1. wurtzite GaBi [P6_3mc, #186]: PET-OMAD-S (machine-learned potential) second-order elastic constant C44 14.47 GPa, ν_H 0.307, longitudinal sound speed in the polycrystalline material 2.899 km/s, transverse acoustic velocity v_T in polycrystalline form 1.531 km/s, θ_D^el 161.1 K
2. Sn3CGe2 [I-4m2, #119]: PET-OMAD-S (machine-learned potential) second-order elastic constant C44 34.02 GPa
3. LaZnSbSe [P4/nmm]: SevenNet-l3i5 (machine-learned potential) (remark: doubtful: it relaxed to a cell whose proportions differ from the given one's by over 8%) second-order elastic constant C44 14.95 GPa, ν_H 0.407, longitudinal sound speed in the polycrystalline material 3.217 km/s, transverse acoustic velocity v_T in polycrystalline form 1.276 km/s, θ_D^el 145.7 K
4. Al3NP2 [P3m1, #156]: PBEsol second-order elastic constant C44 41.87 GPa, ν_H 0.301, empirical Vickers hardness estimate 7.109 GPa, longitudinal sound speed in the polycrystalline material 8.001 km/s, transverse acoustic velocity v_T in polycrystalline form 4.272 km/s, θ_D^el 554.4 K
5. TiP [Fm-3m]: AM05 second-order elastic constant C44 57.51 GPa, ν_H 0.251, longitudinal sound speed in the polycrystalline material 7.796 km/s, transverse acoustic velocity v_T in polycrystalline form 4.495 km/s, θ_D^el 603.7 K
6. KBiHf2O6 [P4/mmm, #123]: SevenNet-0 (machine-learned potential) second-order elastic constant C44 63.81 GPa, ν_H 0.296, longitudinal sound speed in the polycrystalline material 5.702 km/s, transverse acoustic velocity v_T in polycrystalline form 3.070 km/s, θ_D^el 423.0 K
7. Cs2LiAsBr6 [P4/mmm]: SevenNet-0 (machine-learned potential) second-order elastic constant C44 5.87 GPa, ν_H 0.305, longitudinal sound speed in the polycrystalline material 2.585 km/s, transverse acoustic velocity v_T in polycrystalline form 1.368 km/s, θ_D^el 139.7 K
8. Al5P4As [R3m, #160]: GFN1-xTB (tight binding) second-order elastic constant C44 31.31 GPa
9. YGa2 [P6/mmm, #191]: PET-MAD-S 1.6 (machine-learned potential) second-order elastic constant C44 49.80 GPa, ν_H 0.243, longitudinal sound speed in the polycrystalline material 4.724 km/s, transverse acoustic velocity v_T in polycrystalline form 2.752 km/s, θ_D^el 331.1 K
10. MnPdPt2 [P4mm, #99]: MACE-MPA-0 (machine-learned potential) second-order elastic constant C44 90.91 GPa
11. ScInN2 [P4/mmm, #123]: PET-OMat-S (machine-learned potential) second-order elastic constant C44 120.7 GPa
12. Ga3Al2As4Bi [R3m, #160]: PET-OMat-S (machine-learned potential) second-order elastic constant C44 25.26 GPa, ν_H 0.269, longitudinal sound speed in the polycrystalline material 4.344 km/s, transverse acoustic velocity v_T in polycrystalline form 2.442 km/s, θ_D^el 274.9 K
13. TaRu3 [Pm-3m, #221]: r2SCAN+rVV10 second-order elastic constant C44 188.4 GPa, ν_H 0.302, longitudinal sound speed in the polycrystalline material 5.967 km/s, transverse acoustic velocity v_T in polycrystalline form 3.180 km/s, θ_D^el 433.9 K
14. sulphotsumoite (Bi3Te2S): PET-OMat-S+D3(BJ) (machine-learned potential) second-order elastic constant C44 23.48 GPa
15. ScInBi2O6 [R3, #146]: MACE-MPA-0 (machine-learned potential) second-order elastic constant C44 35.09 GPa, ν_H 0.307, longitudinal sound speed in the polycrystalline material 4.173 km/s, transverse acoustic velocity v_T in polycrystalline form 2.202 km/s, θ_D^el 299.8 K
16. Fe2RuPd [P4/mmm, #123]: MACE-MPA-0 (machine-learned potential) (remark: not the ground state) second-order elastic constant C44 107.3 GPa, ν_H 0.281, longitudinal sound speed in the polycrystalline material 5.147 km/s, transverse acoustic velocity v_T in polycrystalline form 2.839 km/s, θ_D^el 395.5 K
17. Sn5Ge3C4 [P3m1, #156]: MACE-MPA-0 (machine-learned potential) second-order elastic constant C44 3.79 GPa
18. ScMn5Sn2C2 [I4/mmm]: MACE-MPA-0 (machine-learned potential) second-order elastic constant C44 50.72 GPa
19. Ga3PAs2 [P3m1, #156], same cell size and shape as In3PAs2: PBE (remark: doubtful) second-order elastic constant C44 26.30 GPa, ν_H -0.019, longitudinal sound speed in the polycrystalline material 3.760 km/s, transverse acoustic velocity v_T in polycrystalline form 2.683 km/s, θ_D^el 283.0 K
20. Ga8Se5S3 [P3m1, #156]: SevenNet-0+D3(BJ) (machine-learned potential) second-order elastic constant C44 6.29 GPa, ν_H 0.286
21. rocksalt ZnTe: r2SCAN second-order elastic constant C44 23.63 GPa, ν_H 0.316, longitudinal sound speed in the polycrystalline material 3.744 km/s, transverse acoustic velocity v_T in polycrystalline form 1.943 km/s, θ_D^el 226.1 K [measured: ZnTe (F-43m): Poisson's ratio 0.3 (isotropic average of measured elastic constants), longitudinal speed of sound 3.8 km/s (298 K), Debye temperature 225.3 K (from elastic constants, ultrasonic elastic constants at low temperature)]
22. Sc2Nb2CN3 [R-3m]: PET-MAD-S 1.6 (machine-learned potential) second-order elastic constant C44 147.6 GPa
23. Hg4SSeTe2 [P3m1, #156]: PET-OMat-S (machine-learned potential) second-order elastic constant C44 11.81 GPa, ν_H 0.343, longitudinal sound speed in the polycrystalline material 2.734 km/s, transverse acoustic velocity v_T in polycrystalline form 1.337 km/s, θ_D^el 139.5 K
24. InAl2P3 [P3m1, #156]: GFN1-xTB (tight binding) second-order elastic constant C44 27.20 GPa
25. La2AgGaSb4 [P-4m2, #115]: PET-OMAD-S (machine-learned potential) (remark: doubtful: it relaxed to a cell whose proportions differ from the given one's by over 8%) second-order elastic constant C44 11.07 GPa, ν_H 0.375, longitudinal sound speed in the polycrystalline material 3.230 km/s, transverse acoustic velocity v_T in polycrystalline form 1.444 km/s, θ_D^el 164.9 K
26. NbTiC [P3m1, #156]: SevenNet-l3i5 (machine-learned potential) second-order elastic constant C44 50.63 GPa, ν_H 0.275, longitudinal sound speed in the polycrystalline material 6.046 km/s, transverse acoustic velocity v_T in polycrystalline form 3.366 km/s, θ_D^el 465.2 K
27. RhCuAl4 [P4/mmm]: MACE-MPA-0 (machine-learned potential) second-order elastic constant C44 48.81 GPa, ν_H 0.292, longitudinal sound speed in the polycrystalline material 6.306 km/s, transverse acoustic velocity v_T in polycrystalline form 3.416 km/s, θ_D^el 444.7 K
28. HfTiVN3 [I4mm, #107]: MACE-MPA-0 (machine-learned potential) second-order elastic constant C44 94.54 GPa, ν_H 0.292, longitudinal sound speed in the polycrystalline material 6.957 km/s, transverse acoustic velocity v_T in polycrystalline form 3.768 km/s, θ_D^el 576.4 K
29. BiScSTe2 [R3m, #160]: MACE-MPA-0+D3(BJ) (machine-learned potential) second-order elastic constant C44 20.74 GPa, ν_H 0.273
30. Mg3SeTe2 [P3m1, #156]: MACE-MPA-0 (machine-learned potential) second-order elastic constant C44 11.06 GPa, ν_H 0.348, longitudinal sound speed in the polycrystalline material 4.077 km/s, transverse acoustic velocity v_T in polycrystalline form 1.967 km/s, θ_D^el 207.8 K
31. Pt: revTPSS second-order elastic constant C44 83.33 GPa [measured: C44 76 GPa (fcc)]
32. Cd4HgSe5 [I-4m2, #119]: PBEsol second-order elastic constant C44 22.20 GPa, ν_H 0.367, longitudinal sound speed in the polycrystalline material 3.440 km/s, transverse acoustic velocity v_T in polycrystalline form 1.575 km/s, θ_D^el 173.2 K